At the r2SCAN level, Nb2Pt (space group P4/nmm) shows a cell volume per atom of 17.2 A^3/atom.

According to PBEsol, Cd2Mg3 (space group C2/m) (remark: doubtful: it relaxed to a cell whose proportions differ from the given one's by over 8%) has a cell volume per atom of 22.1 A^3/atom.

At the BEEF-vdW level, hexagonal Sb2Te (space group P-3m1) (+2% equibiaxial strain in (0001)) shows a cell volume per atom of 34.6 A^3/atom.

At the PET-OMat-S (machine-learned potential) level, AgAl3Ti2 (space group Cmmm) shows a cell volume per atom of 16.3 A^3/atom.

According to r2SCAN, HfZr3Ru4Sb4 (space group P-43m) has a cell volume per atom of 20.9 A^3/atom.

At the MACE-MPA-0 (machine-learned potential) level, F2Fe2OSe2Sr2 (space group I4/mmm) (at a pressure of 4 GPa) shows a cell volume per atom of 17.5 A^3/atom.

According to HSE03, SrNiAuGa (space group R3m) has a cell volume per atom of 21.9 A^3/atom.

At the LDA level, MnIn (space group Pm-3m) (remark: not the ground state) shows a cell volume per atom of 15.6 A^3/atom.

According to r2SCAN+SOC, C3Nb3TiW2 (space group R3) has a cell volume per atom of 13.3 A^3/atom.

At the r2SCAN+SOC level, CuLiTi4 (space group Cmmm) shows a cell volume per atom of 15.7 A^3/atom.

According to r2SCAN, PbSeSnTe (space group R-3m) has a cell volume per atom of 30.9 A^3/atom.

According to HSE06, Al6Cu2Pt3Rh (space group I4mm) has a cell volume per atom of 13.8 A^3/atom.

At the PET-MAD-S 1.6 (machine-learned potential) level, Li2In2Se3Te (space group C2) shows a cell volume per atom of 27.9 A^3/atom.

At the PBEsol level, In2NTi6 (space group P-3m1) shows a cell volume per atom of 15.8 A^3/atom.

At the HSE06 level, Li3Zn (space group P-6m2) shows a cell volume per atom of 17.3 A^3/atom.

At the PBEsol0+SOC level, MgHgSn2As3P (space group P1) (+0.75% biaxial strain in the (001) plane) shows a cell volume per atom of 26.5 A^3/atom.

At the PET-MAD-S 1.6 (machine-learned potential) level, BaScF5 (space group P4/mmm) shows a cell volume per atom of 12.9 A^3/atom.

According to HSEsol+SOC, As2BaCa (space group P-6m2) (+1% axial strain in the [1-100] direction) has a cell volume per atom of 30.7 A^3/atom.

At the PET-OMat-S (machine-learned potential) level, Ge4HfTi (space group Amm2) (+2.4% equibiaxial strain in (001)) shows a cell volume per atom of 17.7 A^3/atom.

According to r2SCAN, RbZnSbCl6 (space group P312) has a cell volume per atom of 31.3 A^3/atom.

At the HSE06 level, YAg (space group Cmcm) shows a cell volume per atom of 25.0 A^3/atom. In the lab, YAg (Pm-3m) shows a volume of 23.70 Å³/atom (diffraction).

According to r2SCAN+D3(BJ), Br3Cl2ISc2 (space group P1) has a cell volume per atom of 31.2 A^3/atom.

At the optB88-vdW level, Ti3RuCN3 (space group P4mm) shows a cell volume per atom of 9.9 A^3/atom.

At the LDA level, PdAg (space group Pmmn) shows a cell volume per atom of 15.1 A^3/atom.